DFT results

Crystal, Symmetry, System, Theory, Remark, Result, experiment
Ta2AlC MAX phase, "P63/mmc, no. 194", under an applied pressure of 5 GPa, DFT-HSE06, -, volume per atom 13.9 Å3/atom, -
La2Nb2C3, "C2/m, no. 12", -, DFT-PBEsol, -, DOS within ~0.2 eV of EF 0.747 states/eV per atom, -
TiMoIrO9, "P4mm, no. 99", -, DFT-PBEsol, -, volume per atom 13.6 Å3/atom, -
TaMo, "Fd-3m, no. 227", -, rev-vdW-DF2, -, DOS within ~0.2 eV of EF 0.708 states/eV per atom; Hill shear modulus 71.97 GPa; aggregate Young's modulus Y (VRH) 195.7 GPa; elastic stiffness coefficient c11 365.9 GPa; elastic stiffness coefficient c12 165.8 GPa; elastic stiffness coefficient c44 57.58 GPa, -
Nb4W2AgCu, "R-3m, no. 166", -, DFT-r2SCAN, -, volume per atom 16.8 Å3/atom, -
C4Br6, "C2/m, no. 12", -, HSE06+D3(BJ), without LO-TO splitting, highest phonon wavenumber at q = 0 (without LO–TO splitting) 2327 cm-1, -
ScRhSnAl4, P4/mmm, +1% biaxial strain in the (100) plane, SOGGA, -, DOS within ~0.2 eV of EF 0.353 states/eV per atom; ΔE vs. the undeformed cell 2.425 meV/atom; direction-averaged in-plane stress σip (positive for tension) 2.209 GPa, -
VIr2Zn, "P4/mmm, no. 123", -, MACE-MPA-0 (machine-learned potential), -, ΔEf -0.40 eV/atom, -
2H-SrNiO3, -, under an applied pressure of 9 GPa, DFT-r2SCAN, -, direction-averaged hole mass mh (harmonic mean) 3.514 m₀; median energy of optical transitions 3.529 eV, -
MoO3, Cmcm, -0.8% biaxial strain in the (100) plane, rev-vdW-DF2, -, volume per atom 12.5 Å3/atom, unstrained MoO3 (Pnma): volume 12.69 Å³/atom (diffraction)
Cu3Ga2Sn, "Amm2, no. 38", -, DFT-r2SCAN, -, DOS within ~0.2 eV of EF 0.357 states/eV per atom, -
C8H14O4, "P1, no. 1", +1% equibiaxial strain in (010), DFT (LDA), -, computed band gap 4.96 eV, -